DFT results

## BeZnS2 [P-4m2], -3.6% uniaxial strain along [001]
SCAN results
volume: 17 A^3/atom

## TaNbC [P3m1]
SevenNet-l3i5 (machine-learned potential) results
softest optical mode frequency at q = 0 (negative if unstable): 148.4 cm^-1

## AlB2-type niobium diboride, +1% uniaxial strain along [0001], other dimensions held
MACE-MPA-0 (machine-learned potential) results
strain energy per atom: 1.085 meV per atom
σ (uniaxial, tension positive): 3.644 GPa

## NiPtCu2 [I4/mmm]
EAM (force field) results
elastic tensor component C44: 90.05 GPa
isotropic Poisson ratio (VRH): 0.352
aggregate compressional wave velocity VP: 4.383 km s⁻¹
vt (polycrystal): 2.092 km s⁻¹
θD from elastic constants: 308.4 K

## CsCl-type TaMo
DFT-PBE results
volume: 17 A^3/atom

## LiGa2 [Fm-3m]
PET-MAD-S 1.6 (machine-learned potential) results
softest optical mode frequency at q = 0 (negative if unstable): 103.8 cm^-1

## TiMo2Pt [P4_2/mmc]
DFT-r2SCAN results
formation energy: -0.3 eV atom⁻¹

## half-Heusler TiPdGe
DFT (LDA) results
remark: without LO-TO splitting
top zone-centre optical mode: 260 cm^-1

## wurtzite zinc selenide [P6_3mc]
DFT-PBEsol results
theoretical bandgap energy: 1.3 eV
measured: band gap = 2.83 eV (wurtzite, 300 K)

## InGaAlAs3 [Imm2]
MS2 results
harmonic mean of the directional hole effective masses: 0.150 m_0

## ordered Mg0.5Zn0.5O [P-4m2], +2% biaxial strain in the (100) plane
GW (G0W0 from PBEsol) results
theoretical bandgap energy: 3.6 eV
measured: Mg0.5Zn0.5O (alloy, P63mc): band gap = 4.5 eV (film)

## zinc-blende BP [F-43m]
GW (G0W0 from PBEsol) results
theoretical direct gap Eg,dir: 4.312 eV
measured: BP (F-43m): smallest direct gap = 4.25 eV (film, photo- and electroreflectance)

## β-Sn [I41/amd], +2% biaxial strain in the (001) plane
PBE+D3(BJ) results
average DOS within approximately ±0.2 eV of the Fermi level: 0.493 states/eV per atom
average Fermi velocity: 12.52 10⁵ m/s
strain energy per atom: 7.692 meV per atom
average in-plane stress (σxx + σyy)/2 (tensile > 0): 2.179 GPa

## CoGa3 [P4/mmm]
rSCAN results
average DOS within approximately ±0.2 eV of the Fermi level: 0.432 states/eV per atom
average Fermi velocity: 6.887 10⁵ m/s

## thallium gallium diselenide (TlGaSe2) [I4/mcm]
DFT-PBEsol results
volume: 25 A^3/atom
measured: volume = 26.01 Å³/atom (diffraction)

## cubic K2SiF6 [Fm-3m]
DFT-PBEsol results
theoretical direct gap Eg,dir: 7.464 eV
measured: optical gap = 9.6 eV (powder, 7.3 K, exciton peak in synchrotron VUV luminescence excitation spectrum)

## otavite (cadmium carbonate) [R-3c]
PBE0@PBE results
theoretical bandgap energy: 5.5 eV

## ordered Mg0.5Zn0.5Se [P3m1]
DFT (LDA) results
θD from elastic constants: 251.3 K

## AlBN2 [P-4m2], +4.5% biaxial strain in the (001) plane
GW (G0W0 from PBE) results
theoretical bandgap energy: 4.1 eV

## Zr2Ag [I4/mmm]
DFT-PBEsol results
c-axis resistivity scaling figure of merit (ρ0λ): 12.30 10⁻¹⁶ Ω m²

## CsCl-type YCu
DFT-PBEsol results
lattice parameter a: 3.425 angstrom
density: 6.301 g/cm^3
mean NN distance: 2.966 angstrom
Cu–neighbour distance averaged over the 8 closest atoms: 2.966 angstrom
measured: a = 3.477 Å (300 K)

## TiMoSi [I4_1md]
DFT (LDA) results
formation energy: 0.1 eV atom⁻¹

## TaAgCo2 [P4/mmm]
DFT-PBE results
average Fermi velocity: 3.881 10⁵ m/s
Hill-averaged shear modulus GH: 97.61 GPa
VRH-averaged elastic modulus E: 253.0 GPa
elastic tensor component C11: 318.2 GPa
elastic tensor component C12: 117.8 GPa
elastic tensor component C13: 176.1 GPa

## ordered Ge0.5Si0.5C [R3m], -1.2% biaxial strain in the (11-20) plane
DFT-PBEsol results
aggregate compressional wave velocity VP: 9.370 km s⁻¹
vt (polycrystal): 5.766 km s⁻¹
θD from elastic constants: 843.9 K